Simulation summary

GGA-PBEsol gives TlAlSSe [R3m, No. 160] ((0001) biaxial strain, ε = +2.25%) a calculated band gap of 0.0 eV.
DFT-LDA predicts that TiO2-II [Pbcn, No. 60] (+0.5% uniaxial strain parallel to [001]) has a cell volume per atom of 10 A^3/atom. In the lab, unstrained TiO2 (P42/mnm) shows a volume of 10.39 Å³/atom (diffraction).
MACE-MPA-0 (machine-learned potential) gives Ni2AuAg [Pmm2] a lowest optical phonon frequency at Γ (imaginary shown as negative) of 77.12 1/cm.
revPBE predicts that CsCl-type AuCd has a cell volume per atom of 20 A^3/atom. Experimentally, AuCd (Pm-3m) has a volume of 18.30 Å³/atom (diffraction).
optB88-vdW predicts that In2GaAlO6 [R3] (+1% uniaxial strain along [0001]) has an effective mass of electrons of 0.23 m_0.
DFT-LDA predicts that AuGa2 [Fm-3m] has a K_0 of 96 GPa.
GGA-PBEsol gives GeSi3 [Pmn21] a lattice parameter along the a axis of 3.882 angstrom, a lattice parameter b of 7.766 angstrom, a unit-cell parameter c of 5.477 angstrom, a ρ of 3.155 g cm⁻³, an average nearest-neighbor distance of 2.361 angstrom and a minimum first-shell distance around Ge of 2.390 angstrom.
GGA-PBEsol gives TiMo2CN2 [P-3m1, No. 164] (using the TiNb2CN2 cell parameters) an average nearest-neighbor distance of 2.163 angstrom and a Mo-site bond length averaged over the 6 nearest neighbours of 2.199 angstrom.